orthorhombic SnTi3
functional: MACE-MPA-0 (machine-learned potential)
average volume per atom: 17.9 Å^3/atom

AgAuIn2Te4 in Fmm2
functional: r²SCAN
average nearest-neighbor distance around Ag (CN = 3): 2.700 Å

monoclinic Al4GeO8 in #12
functional: LDA
directionally averaged hole effective mass (harmonic mean): 4.096 m_e

In3Al2Sb5 in R3m
functional: DD-r²SCANH
computed energy band gap: 0.91 eV

rhombohedral Al2Ga3P2Sb3 in #160
functional: r²SCAN
minimum optical phonon frequency ω_min at the Γ point (imaginary modes negative): 38.02 1/cm

rhombohedral HgSiF6 in #148
functional: r²SCAN
minimum optical phonon frequency ω_min at the Γ point (imaginary modes negative): 113.4 1/cm

BaZnSnSi2 in I-4m2, on the lattice of BaZnAlSi2
functional: PBEsol
computed energy band gap: 0.00 eV

orthorhombic Al4ZnRu3 in #47
functional: r²SCAN
D(E) averaged from about 0.2 eV below to about 0.2 eV above EF: 0.307 states/eV per atom

NbRuAs in F-43m
functional: PET-OMat-S+D3(BJ) (machine-learned potential)
compression modulus: 186 GPa

orthorhombic GaHf3N2 in #71
functional: PET-OMAD-S (machine-learned potential)
minimum optical phonon frequency ω_min at the Γ point (imaginary modes negative): 30.06 1/cm

trigonal RhNaRb2Br6 in #164
functional: PBEsol
elastic stiffness coefficient c33: 16.54 GPa
elastic stiffness coefficient c44: 2.94 GPa
Poisson's ratio (Voigt–Reuss–Hill average): 0.255
polycrystalline P-wave velocity: 2.053 km/s
transverse wave speed cT in a polycrystalline solid: 1.177 km/s
θD^el: 121.9 K

rhombohedral MoW4Ta2 in #166, [0001] axis strained uniaxially by +0.8%
functional: PET-MAD-S 1.6 (machine-learned potential)
minimum optical phonon frequency ω_min at the Γ point (imaginary modes negative): 114.8 1/cm

tetragonal PtRh2V3 in #123
functional: HSE06
average volume per atom: 13.4 Å^3/atom

tetragonal Sn4PtIr in #123, (001) in-plane biaxial strain of +1.6%
functional: LDA
mean biaxial stress (tension positive): 2.625 GPa

tetragonal In4AgNi in #123, external pressure of 3 GPa
functional: r²SCAN
minimum optical phonon frequency ω_min at the Γ point (imaginary modes negative): 78.46 1/cm

tetragonal AlTi3 in #139
functional: PET-OMAD-S (machine-learned potential)
remark: without LO-TO splitting
highest-frequency Γ mode without LO–TO splitting: 325 1/cm

tetragonal Sb4AlN5 in #119
functional: vdW-DF2
D(E) averaged from about 0.2 eV below to about 0.2 eV above EF: 0.374 states/eV per atom

LaNbO4 in I41/a
functional: r²SCAN
computed energy band gap: 4.67 eV
lab value: LaNbO4 (monoclinic fergusonite, C2/c): band gap = 4.35 eV (powder, UV-vis diffuse reflectance)

BeInAlSe2S2 in C2
functional: LDA
directionally averaged hole effective mass (harmonic mean): 0.474 m_e
alloy formation enthalpy from the I-4 parent compounds BeInAlSe4 and BeInAlS4: 4.165 meV/atom

tetragonal Rb2SeBr4 in #139
functional: BLYP
minimum optical phonon frequency ω_min at the Γ point (imaginary modes negative): 30.60 1/cm
direction-averaged optical dielectric constant: 3.013
n_avg (long-wavelength limit, mean over directions): 1.736
signed birefringence (nε − nω): -0.354

hexagonal PtHfSi in #189
functional: PBEsol
computed energy band gap: 0.00 eV

orthorhombic Ir4Ti3HfY2 in #21, [100] axis strained uniaxially by +0.8%
functional: PBEsol
D(E) averaged from about 0.2 eV below to about 0.2 eV above EF: 0.966 states/eV per atom
E(ε) − E(0): 0.475 meV/atom
longitudinal stress in uniaxial tension (+) or compression (−): 1.042 GPa

cubic Rb3SeO4H in #215
functional: PBEsol
compression modulus: 23 GPa

hexagonal Ti2S in #194, using the Hf2S cell parameters
functional: mBEEF
D(E) averaged from about 0.2 eV below to about 0.2 eV above EF: 0.895 states/eV per atom